[r2SCAN meta-GGA] monoclinic HfTi2Fe3Ir2RhGa3 (Cm, no. 8): volume = 13.6 Å³/atom
[PET-OMAD-S (machine-learned potential)] Ta2Re5 (C2/m): volume = 15.4 Å³/atom
[r2SCAN+SOC] monoclinic TaAg2Pt2 (Cm, no. 8): volume = 16.2 Å³/atom
[DFT (PBEsol)] TiRh4Al5 (P4/mmm): volume = 13.7 Å³/atom
[BLYP] BaCu2O3 (P2/m): volume = 16.3 Å³/atom
[DFT (PBEsol)] tetragonal BaPdGe3 (I4mm, no. 107): volume = 21.1 Å³/atom
[DFT (PBEsol)] orthorhombic Ti2Co3NiGe4 (C222, no. 21): volume = 13.6 Å³/atom
[MACE-MPA-0 (machine-learned potential)] rhombohedral RhPdO2 (R-3m, no. 166): volume = 12.6 Å³/atom
[r2SCAN meta-GGA] tetragonal SrIn8 (I4/mmm, no. 139): volume = 27.5 Å³/atom
[DFT (PBEsol)] cubic MgCr5Se8 (F-43m, no. 216): volume = 20.8 Å³/atom
[HSE06 hybrid DFT] orthorhombic MgS (Cmc2_1, no. 36): volume = 22.6 Å³/atom [measured: MgS (Fm-3m): volume 17.61 Å³/atom (diffraction)]
[SevenNet-l3i5 (machine-learned potential)] tetragonal HfSiO4 (I4_1md, no. 109): volume = 10.4 Å³/atom [measured: HfSiO4 (I41/amd): volume 10.73 Å³/atom (diffraction)]
[r2SCAN+D3(BJ)] monoclinic Nb2MoTe6 (C2/m, no. 12): volume = 26.6 Å³/atom
[DFT-LDA] monoclinic HfPtS4 (C2/m, no. 12): volume = 19.6 Å³/atom
[HSE06+D3] trigonal BeSe (P-3m1, no. 164): volume = 18.4 Å³/atom
[PET-MAD-S 1.6 (machine-learned potential)] rhombohedral AgCu2Sn4 (R-3m, no. 166): volume = 21.4 Å³/atom
[r2SCAN+rVV10] monoclinic ordered BeGeP0.5Sb0.5As (C2, no. 5): volume = 20.3 Å³/atom
[r2SCAN meta-GGA] monoclinic K2PbSeTe (P2_1/m, no. 11): volume = 41.3 Å³/atom
[PET-MAD-S 1.6 (machine-learned potential)] Y3LuSi4 (Cm): volume = 21.2 Å³/atom
[DFT (PBEsol)] orthorhombic Y2Ni2Ga (Immm, no. 71): volume = 17.9 Å³/atom
[DFT (PBEsol)] tetragonal Sc5Ir4In (P4/mmm, no. 123): volume = 17.5 Å³/atom
[PET-OMat-S (machine-learned potential)] tetragonal MgNbPt2 (P4/mmm, no. 123): volume = 16.2 Å³/atom
[DFT (PBEsol)] monoclinic ordered Zr2Co2Al0.5Ga0.5 (C2/m, no. 12) (remark: doubtful: it relaxed to a cell whose proportions differ from the given one's by over 8%): volume = 15.4 Å³/atom
[r2SCAN meta-GGA] hexagonal Zr3In (P6_3/mmc, no. 194): volume = 22.5 Å³/atom [measured: Zr3In (Pm-3m): volume 22.18 Å³/atom (diffraction)]
[r2SCAN meta-GGA] orthorhombic Y4ON (F222, no. 22): volume = 20.5 Å³/atom
[MACE-MPA-0+D3(BJ) (machine-learned potential)] trigonal RbGeVCl6 (P312, no. 149): volume = 30.0 Å³/atom
[DFT (PBEsol)] monoclinic ordered LiTa2.5Nb0.5O8 (Pc, no. 7): volume = 11.4 Å³/atom
[r2SCAN meta-GGA] triclinic ordered K0.75Rb1.25PdSSe (P1, no. 1): volume = 27.2 Å³/atom
[r2SCAN+rVV10] orthorhombic ordered Mg0.5Cd0.5O (Pmmn, no. 59): volume = 11.2 Å³/atom
[DFT-LDA] Ta2Ru (Fmmm): volume = 15.8 Å³/atom
[PET-MAD-S 1.6+D3(BJ) (machine-learned potential)] monoclinic SrAuBiSe3 (P2_1/m, no. 11): volume = 26.0 Å³/atom
[rVV10] SrPb2I6 (C2/m): volume = 43.5 Å³/atom